Simulation summary

PET-OMAD-S (machine-learned potential) predicts that tetragonal NbW3 (P4/mmm, No. 123) has a volume of 16.1 Å³/atom. hybrid DFT (HSE06) gives tetragonal Hf5Pt3 (P-4m2, No. 115) a volume of 18.7 Å³/atom. DFT-LDA gives monoclinic Pt6SiGe3 (C2/m, No. 12) a density of states within about 0.2 eV of the Fermi level of 0.382 states/eV per atom. HSE12s gives tetragonal CoIn2Cu (P4/mmm, No. 123) (remark: not the ground state; doubtful: it relaxed to a cell whose proportions differ from the given one's by over 8%) a lowest optical phonon at the zone centre (negative if imaginary) of 58.85 cm⁻¹. B1WC predicts that rhombohedral CdHgTe2 (R3m, No. 160) has a calculated smallest direct gap of 0.413 eV. HSE12s+SOC predicts that rhombohedral RbTlSe (R3m, No. 160) (remark: without LO-TO splitting) has a highest zone-center phonon frequency of 132 cm-1. Measurements on Bi2Se2Te (skippenite, R-3m) at ambient pressure find a density of 7.94 g/cm³ (calculated from X-ray cell). Measurements on Bi2Se2Te (tetradymite type, R-3m) at ambient pressure find a = 4.218, c = 29.24 Å. r2SCAN+D3(BJ) predicts that skippenite (Bi2Se2Te) (external pressure of 6 GPa) has a lattice constant a of 4.115 Å, a lattice constant c of 28.05 Å, a density of 8.520 g/cm³, a mean distance to the nearest neighbour of 2.886 Å, a shortest distance from Se to its first shell of neighbours of 2.820 Å and a longest distance from Se to its first shell of neighbours of 2.820 Å. DFT (PBEsol) gives rhombohedral Sr2LaTaO6 (R-3, No. 148) a mean electronic relative permittivity of 4.477, a long-wavelength refractive index (mean over directions) of 2.116 and a birefringence (extraordinary less ordinary index) of -0.025. hybrid DFT (HSE06) predicts that rhombohedral AuIrS2 (R-3m, No. 166) (under uniaxial strain of +1% in the [0001] direction) has a volume of 19.3 Å³/atom. DFT (r2SCAN) gives tetragonal Ag5Cu3 (P4/mmm, No. 123) (remark: doubtful: two programs disagree under PBEsol) a volume of 15.1 Å³/atom. HISS gives rhombohedral KMg2Cd2Bi3 (R-3m, No. 166) a calculated band gap of 0.27 eV. rSCAN gives cubic MnAu2Ga (Fm-3m, No. 225) (in the unit cell of MnCu2Ga) a calculated band gap of 0.00 eV. DFT (r2SCAN) gives orthorhombic Ir2Rh (Immm, No. 71) a transverse speed of sound in a polycrystal of 3.328 km/s and an elastic Debye temperature of 455.1 K. hybrid DFT (HSE06) gives trigonal YScAlN3 (P3m1, No. 156) (+1.6% uniaxial deformation along [1-100], cell otherwise fixed) a calculated smallest direct gap of 2.672 eV. SevenNet-0 (machine-learned potential) predicts that trigonal Ba2Zn2O2SeTe (P3m1, No. 156) has a formation energy of -1.70 eV/atom. DFT (PBEsol) gives rhombohedral SrAg2PbCl6 (R-3, No. 148) a bulk modulus of 25 GPa. DFT (r2SCAN) predicts that monoclinic YInGe2O7 (C2, No. 5) ((001) biaxial strain, ε = -1%) has a longest distance from O to its first shell of neighbours of 1.761 Å and a strain normal to the (001) plane of 1.125 %. DFT-LDA gives rhombohedral C2BiSbO6 (R3m, No. 160) a formation energy of -1.35 eV/atom. When Cd0.75Hg0.25Te (alloy, F-43m) is measured, the optical gap is 1.15 eV (film, electrodeposited as x = 0.72, annealed at 300 C with Hg loss, optical absorption). B3PW91 gives Cd3HgTe4 (R3m) (+1.5% uniaxial strain along [1-100]) a calculated smallest direct gap of 1.086 eV. DFT (PBEsol) gives NaLi3Te2 (P-4m2) (remark: without LO-TO splitting) a highest zone-center phonon frequency of 355 cm-1. B3LYP gives CdZnSeTe (P3m1) a calculated smallest direct gap of 1.239 eV. PET-OMat-S (machine-learned potential) gives cubic Sc3Pb (Pm-3m, No. 221) (remark: without LO-TO splitting) a highest zone-center phonon frequency of 204 cm-1. AK13 predicts that CsRbAuP (P21/m) has a mean electronic relative permittivity of 4.904 and a long-wavelength refractive index (mean over directions) of 2.214. As measured, LiBO2 (P21/c) has a volume of 9.26 Å³/atom (diffraction). SevenNet-0 (machine-learned potential) predicts that γ-LiBO2 has a volume of 7.4 Å³/atom. HISS predicts that Ti2Nb2Ru (R-3m) has a bulk modulus of 176 GPa. optB88-vdW predicts that marcasite-type RuN2 has a density of states within about 0.2 eV of the Fermi level of 0.441 states/eV per atom. DFT (PBEsol) gives triclinic Sr2Al4Te5Se3 (P1, No. 1) a density of 4.618 g/cm³, a mean distance to the nearest neighbour of 2.614 Å, a lattice constant a of 6.463 Å, a lattice constant b of 7.997 Å, a lattice constant c of 8.056 Å and a mean distance from Te to its 2 nearest neighbours of 2.627 Å. PET-OMat-S (machine-learned potential) gives tetragonal TiVCo2P2 (P-4m2, No. 115) a lowest optical phonon at the zone centre (negative if imaginary) of 193.7 cm⁻¹. DFT (PBEsol) gives Zn2SnSeS3 (Cm) a hole mass (harmonic mean over directions) of 0.350 m_e, a shear modulus (Hill average) of 23.11 GPa, a Young's modulus (Hill average) of 57.79 GPa, a highest zone-centre vibration of the computed cell of 334.3 cm⁻¹, an energy of mixing from Zn2SnSe4 and Zn2SnS4 in the I-42m structure of 2.384 meV/atom and a Poisson's ratio (Hill average) of 0.250. DFT (PBEsol) gives orthorhombic ScHf4Ti (Amm2, No. 38) a formation energy of 0.01 eV/atom. vdW-DF2 gives hexagonal Na3Sr3AsSb2 (P-62m, No. 189) (external pressure of 3 GPa) a volume of 29.5 Å³/atom. Experiment gives ZrNi2Si2 (I4/mmm) at ambient pressure a volume of 13.61 Å³/atom (diffraction). DFT (PBEsol) gives ZrNi2Si2 (I4/mmm) (at 7.5 GPa) a volume of 12.9 Å³/atom.